Calculated properties

## VS2 [P-3m1], 2D sheet, 1L
DFT-r2SCAN results
work function Φ: 5.55 eV

## Hf2SSe2Te, Nb_Hf defect (next to 2 S, 2 Se and 2 Te) in a sheet, 8.33% Nb substitution
DFT-r2SCAN results
work function Φ: 4.95 eV

## InBP2, (11-20)-oriented film, ~7 Å thick, indexed on the ordered crystal's axes, outermost P replaced by Sb
DFT-PBE results
theoretical direct gap Eg,dir: 0.652 eV

## ordered Cd0.25Zn0.75O [P3m1], neutral V_O defect (site 2 of 4), 32-atom supercell
DFT-PBEsol results
average outward relaxation of the first-neighbor shell around the defect: -0.141 Å
maximum atomic displacement in the host lattice: 0.317 Å

## CuBiOTe [P4/nmm], (100) surface, 4.0 Å film
DFT-PBEsol results
work function Φ: 3.78 eV

## CoNi2Al3 [P21/m]
MEAM (force field) results
remark: doubtful: it relaxed to a cell whose proportions differ from the given one's by over 8%
GH: 70.38 GPa
Hill-averaged Young's modulus: 183.3 GPa

## In2SeS [R3m], sheet, 2 layers
r2SCAN+D3(BJ) results
conduction-band effective mass: 0.21 m_e

## SbPO4 [P21/m], 2D sheet, 1L
HSE06@PBE results
valence band maximum below the vacuum level: 7.62 eV

## LaGdY10 [Cm]
SevenNet-0 (machine-learned potential) results
atomic volume: 33.0 A^3/atom

## Ti3MoN2 [Imm2], neutral Mo_Ti defect (site 3 of 3), biaxial ε∥ = -3% on (001) ≡ {001}_tet, 30 atoms/cell
DFT-PBE results
density of states N(E) averaged over approximately EF ± 0.4 eV: 0.679 states/eV per atom

## monoclinic Na2CO3, Al_C defect, site fraction 1/8
DFT-PBE results
theoretical largest gap near EF: 3.451 eV
theoretical energy gap between occupied and unoccupied states: 0.000 eV

## WReSe4 [Cm], 2D sheet, 1L
PBE+rVV10L results
remark: doubtful: it includes the strain energy of another functional's geometry
E_form: -0.26 eV atom⁻¹

## Sn3S5Se [R3], 2D sheet, 1L
HSE06@PBE results
theoretical E_gap: 2.15 eV

## SrCa5 [C2/m]
MACE-MPA-0 (machine-learned potential) results
atomic volume: 44.5 A^3/atom

## RhCo [P-6m2]
PET-OMat-S (machine-learned potential) results
C44: 90.47 GPa

## CoCu [C2/m]
DFT-PBE results
magnetic moment per atom: 0.81 μ_B/atom

## Ga2Al2GeO8 [C2/m]
DFT-r2SCAN results
atomic volume: 10.2 A^3/atom

## ordered SnSe0.5Te0.5(11-20) [R-3m], d_slab = 8.8 Å
HSE03 results
electron affinity χ: 3.82 eV

## ordered W0.75Mo0.25 [Immm]
DFT-PBE results
density of states N(E) averaged over approximately EF ± 0.2 eV: 0.484 states/eV per atom
⟨vF⟩: 7.542 10⁵ m/s

## VMoO2(10-10) [P-3m1], d_slab = 4.7 Å
DFT-PBE results
remark: doubtful: the cells may differ in a second way, such as a distortion that only some of them made, so their differences needn't come from the stated change
average nearest-neighbour interatomic distance: 2.062 Å
film thickness measured between the outermost atomic centers: 3.873 Å
shortest interatomic contact: 1.995 Å

## Ba2ZrSnO6 [P4/mmm]
SevenNet-0 (machine-learned potential) results
atomic volume: 15.1 A^3/atom

## GeBrI [P3m1], 2D sheet, 2-layer
DFT (LDA) results
remark: doubtful
valence band maximum below the vacuum level: 5.65 eV

## ordered CdS0.5Se0.5(11-20) [P3m1], d_slab = 6.3 Å
MS2 results
valence band maximum below the vacuum level: 6.09 eV

## Si3Ge [P-4m2]
optB88-vdW results
atomic volume: 21.2 A^3/atom

## ordered Si0.5Ge0.5 [C2/m], neutral Cu_i defect, -1% equibiaxial strain in (11-20) ∥ cubic {110}, supercell size: 36 atoms, μ at the Si-rich limit
rSCAN results
remark: doubtful: it includes the strain energy of another functional's geometry
energy of formation: 1.84 eV

## TiZrNTe2 [R3m], 2D sheet, 2-layer
PBE+D3(BJ) results
density of states N(E) averaged over approximately EF ± 0.2 eV: 0.408 states/eV per atom

## ordered GaTe0.5Se0.5 [P3m1], 2D sheet, 4-layer
PBE+D3(BJ) results
remark: doubtful
electron affinity χ: 3.88 eV

## NaAsF6, (001)-oriented film, ~8 Å thick, indexed on the ordered crystal's axes, outermost F replaced by H
DFT-HSE06 results
theoretical E_gap: 7.52 eV

## HfSi4C5(100) [I-4], d_slab = 14.1 Å
DFT (LDA) results
valence band maximum below the vacuum level: 5.35 eV

## CoB, (100)-oriented film, ca. 8 Å thick
DFT (LDA) results
work function Φ: 4.74 eV

## TaS2 [R-3m], 2D sheet, 4-layer
rev-vdW-DF2 results
work function Φ: 5.20 eV
experimental value: TaS2 (P63/mmc): work function 5.6 eV

## Nb3MoCo8 [P-4m2]
DFT-PBE results
atomic volume: 12.6 A^3/atom